AgBi2Te4 in P3m1, #156 was studied in r²SCAN+rVV10, where its E_f equals -0.2 eV atom⁻¹.

SrZnNiO3 in Pmmn, #59 was studied in r²SCAN+U, where its E_f equals -1.9 eV atom⁻¹.

BeVS3 in C2221 was studied in r²SCAN+rVV10, where its crystal density equals 2.76 g cm⁻³, its energy relative to competing phases equals 349 meV atom⁻¹ and its cohesion energy equals 4.39 eV atom⁻¹.

Zr2Fe in I4/mcm was studied in r2SCAN, where its atomic volume equals 19 Å^3/atom. Experiment gives it a volume of 19.01 Å³/atom (diffraction).

Within PBEsol, Ti2CrPt in Fm-3m, #225 is found to have a total magnetic moment per atom of 0.0 μB per atom.

Sn2VO5 in P-1, #2 was studied in r²SCAN+U+rVV10, where its atomic volume equals 13 Å^3/atom.

Ta3NiH4 in R3c, #161 was studied in r2SCAN, where its crystal density equals 13.23 g cm⁻³, its energy relative to competing phases equals 153 meV atom⁻¹, its cohesion energy equals 4.79 eV atom⁻¹ and its N(E_F) equals 0.51 per eV per atom.

Within r2SCAN, CuCr3TeS4 in Pna2_1, #33 is found to have a degree of spin polarisation of a current flowing in the best direction of 0.00 %, a maximum altermagnetic spin splitting of 0.00 eV, a mean altermagnetic spin-splitting energy ⟨ΔE⟩ of 0.000 eV and an energy of the lowest non-altermagnetic order relative to the lowest altermagnetic order of -2.4 meV per magnetic atom.

Within r²SCAN+rVV10, Ag3As2 in P-3m1, #164 is found to have a computed band gap of 0.0 eV.

Within r2SCAN, Nb2InSn in Cm, #8 is found to have an atomic volume of 21 Å^3/atom.

Mn2NF in Pna2_1, #33 was studied in r2SCAN, where its atomic volume equals 14 Å^3/atom.

Within r2SCAN, YIrO4 in Pca21 is found to have an atomic volume of 12 Å^3/atom.

Within r2SCAN, HfTi7MnB18 in R3m, #160 is found to have a largest local moment of 3.21 μB, a magnetization of 0.17 T, a magnitude of the spin polarisation of the Fermi-level density of states of 42 % and an energy of the lowest non-ferromagnetic order relative to the ferromagnetic state of 46 meV per magnetic atom.

Within r²SCAN+rVV10, MgTiTe in P3m1 is found to have a total magnetic moment per atom of 0.0 μB per atom.

Nb2AsP in Pmn2_1, #31 was studied in PBEsol, where its crystal density equals 7.27 g cm⁻³, its energy relative to competing phases equals 122 meV atom⁻¹ and its N(E_F) equals 0.38 per eV per atom.

Mn4BeGaB4 in Pmmm was studied in r2SCAN, where its E_f equals -0.3 eV atom⁻¹.